First-principles data

cubic AlCo2Zr (No. 225)
functional: PBEsol
unit-cell edge length a: 5.995 Å
observed: a = 6.082 Å (298 K)

monoclinic Ga2Sr3GeSi (No. 5), substitutional As impurity at the Ge site (AsGe), 1 out of 5
functional: r²SCAN
unit-cell edge length a: 6.355 Å
b: 18.95 Å
c-axis length: 4.176 Å
average distance from the dopant site to its 2 nearest neighbors: 2.600 Å
relative change in volume per atom: -0.386 %

La3MnGaSe7 (P63)
functional: PBEsol
remark: not the ground state
unit-cell edge length a: 10.48 Å
c-axis length: 6.257 Å
observed: a = 10.589, c = 6.346 Å (single crystal, 293 K, single-crystal X-ray diffraction)

InGa2AlAs4 (I-4)
functional: r²SCAN
unit-cell edge length a: 5.780 Å
c-axis length: 11.54 Å